Calculated properties

CoFe intermetallic (P-1)
functional: TPSS
density of states within about 0.4 eV of the Fermi level: 0.772 states/eV per atom
spin polarisation near the Fermi level: -56.65 %
largest spin moment on one atom: 2.605 μB
experimental value: CoFe (ordered CsCl type, Pm-3m): ordered moment = 3.05 μB (for Fe, approximate)

Ir2Ni6GeSi7 (Pm), biaxial ε∥ = +0.5%, (001) plane
functional: r2SCAN
density of states within about 0.4 eV of the Fermi level: 0.254 states/eV per atom
energy relative to the unstrained cell: 0.618 meV/atom
mean in-plane stress, positive in tension: 1.509 GPa

tantalum aluminum carbide (Ta2Al3C4) (P6_3/mmc)
functional: PBEsol
density of states within about 0.4 eV of the Fermi level: 0.135 states/eV per atom
shear modulus (Hill average): 155.0 GPa
Young's modulus (Hill average): 378.2 GPa
elastic constant C11: 446.5 GPa
elastic constant C12: 154.1 GPa
elastic constant C13: 122.9 GPa

tantalum niobium molybdenum carbide (Ta2Nb3MoC6) (P3m1)
functional: PW91
density of states within about 0.4 eV of the Fermi level: 0.377 states/eV per atom

Pb2CGe (P3m1), 2 GPa
functional: PBE
density of states within about 0.4 eV of the Fermi level: 0.365 states/eV per atom

Fe2Ga intermetallic (Cmmm)
functional: PBEsol
density of states within about 0.4 eV of the Fermi level: 0.860 states/eV per atom
largest spin moment on one atom: 1.952 μB

strontium cobalt oxide (SrCo2O3) (Cmmm), collinear AFM, moments changing sign from one (001) plane to the next
functional: PBE
density of states within about 0.4 eV of the Fermi level: 0.809 states/eV per atom
energy relative to the ferromagnetic start: 8.62 meV per Co atom

Ba4ScSbTa2O12 (P4/mmm), +2% uniaxial strain along [110], other dimensions held
functional: r2SCAN
density of states within about 0.4 eV of the Fermi level: 0.122 states/eV per atom

Pt8GeSi7 (Pm)
functional: WC
density of states within about 0.4 eV of the Fermi level: 0.255 states/eV per atom

vanadium niobium carbide (VNbC2) (R-3m)
functional: PBEsol
density of states within about 0.4 eV of the Fermi level: 0.463 states/eV per atom

cobalt nickel silicide (CoNi4Si10) (I4/m)
functional: PBEsol
density of states within about 0.4 eV of the Fermi level: 0.231 states/eV per atom

vanadium tantalum molybdenum phosphide (V2TaMoP4) (P-6m2), biaxial ε∥ = -3%, (0001) plane
functional: PBE
density of states within about 0.4 eV of the Fermi level: 0.383 states/eV per atom
mean in-plane stress, positive in tension: -9.133 GPa

Hf3VS8 (P2/m), -2% uniaxial strain along [010]
functional: PBE+D3(BJ)
density of states within about 0.4 eV of the Fermi level: 0.282 states/eV per atom
spin polarisation near the Fermi level: 72.81 %
largest spin moment on one atom: 1.040 μB
energy relative to the unstrained cell: 3.695 meV/atom
uniaxial stress, positive in tension: -2.890 GPa

Zr4Mo5Fe3 intermetallic (C2/m)
functional: PW91
density of states within about 0.4 eV of the Fermi level: 1.020 states/eV per atom

niobium aluminum carbide (Nb4AlC3) (P6_3/mmc)
functional: r2SCAN
density of states within about 0.4 eV of the Fermi level: 0.288 states/eV per atom

perovskite LaVO3 (Pnma)
functional: PBEsol
density of states within about 0.4 eV of the Fermi level: 0.491 states/eV per atom
spin polarisation near the Fermi level: 95.93 %
largest spin moment on one atom: 1.714 μB
experimental value: ordered moment = 1.3 μB (distorted perovskite, for V, neutron scattering)

niobium zirconium titanium silicide (NbZr2TiSi8) (Amm2)
functional: LAK
density of states within about 0.4 eV of the Fermi level: 0.336 states/eV per atom

tantalum tungsten sulfide (TaW3S8) (Pmm2)
functional: PBE
remark: doubtful
density of states within about 0.4 eV of the Fermi level: 0.217 states/eV per atom

NbSeTe (P3m1)
functional: optB86b-vdW
density of states within about 0.4 eV of the Fermi level: 0.752 states/eV per atom

tantalum tungsten molybdenum nitride (Ta2W3MoN6) (Amm2), +1.5% [010] uniaxial strain
functional: PBEsol
density of states within about 0.4 eV of the Fermi level: 0.456 states/eV per atom

niobium manganese silicide (Nb5Mn5Si6) (P31m), 6 GPa
functional: r2SCAN
density of states within about 0.4 eV of the Fermi level: 0.534 states/eV per atom
spin polarisation near the Fermi level: -5.10 %
largest spin moment on one atom: 3.473 μB

NbWMo2Ge8 (Pmmm), -1% uniaxial strain along [100]
functional: PBEsol
density of states within about 0.4 eV of the Fermi level: 0.291 states/eV per atom
energy relative to the unstrained cell: 1.099 meV/atom
uniaxial stress, positive in tension: -2.230 GPa

Sn (Pm-3m)
functional: r2SCAN
density of states within about 0.4 eV of the Fermi level: 0.549 states/eV per atom

ZrTiN2 (P3m1), +1% biaxial strain in the (0001) plane, other dimensions held
functional: LDA
density of states within about 0.4 eV of the Fermi level: 0.374 states/eV per atom
energy relative to the unstrained cell: 4.025 meV/atom
mean in-plane stress, positive in tension: 6.259 GPa

half-Heusler MnPdSb, in the ferromagnetic phase
functional: PBEsol
density of states within about 0.4 eV of the Fermi level: 0.310 states/eV per atom
spin polarisation near the Fermi level: 47.23 %
largest spin moment on one atom: 3.932 μB
experimental value: MnPdSb (F-43m): ordered moment = 3.95 μB (for Mn, XMCD sum rules)

MnFePtPd9 intermetallic (P3m1)
functional: PBE
density of states within about 0.4 eV of the Fermi level: 1.011 states/eV per atom
spin polarisation near the Fermi level: -17.24 %
largest spin moment on one atom: 3.923 μB

ReGa3 intermetallic (P4_2/mnm)
functional: r2SCAN
density of states within about 0.4 eV of the Fermi level: 0.489 states/eV per atom

copper nickel titanium sulfide (Cu2NiTi3S8) (R-3m), (0001) in-plane biaxial strain of +1.6%, no out-of-plane cell relaxation
functional: PBE
density of states within about 0.4 eV of the Fermi level: 0.411 states/eV per atom
spin polarisation near the Fermi level: 12.70 %
largest spin moment on one atom: 0.871 μB
energy relative to the unstrained cell: 5.070 meV/atom
mean in-plane stress, positive in tension: 2.979 GPa

tantalum tungsten oxide (TaW3O8) (Pmmm), biaxial ε∥ = -1.5%, (100) plane
functional: PBEsol
density of states within about 0.4 eV of the Fermi level: 0.394 states/eV per atom
energy relative to the unstrained cell: 10.17 meV/atom
mean in-plane stress, positive in tension: -9.463 GPa

hafnium zirconium titanium nitride (HfZr2Ti3N6) (Cm), biaxial ε∥ = -1.5%, (001) plane
functional: SCAN
density of states within about 0.4 eV of the Fermi level: 0.349 states/eV per atom

scandium platinum silicide (Sc2Pt3Si2) (Pbam), (010) in-plane biaxial strain of +2.25%, no out-of-plane cell relaxation
functional: PW91
density of states within about 0.4 eV of the Fermi level: 0.276 states/eV per atom

Cu3Ni3P4Cl4 (Imm2)
functional: PBEsol
density of states within about 0.4 eV of the Fermi level: 0.594 states/eV per atom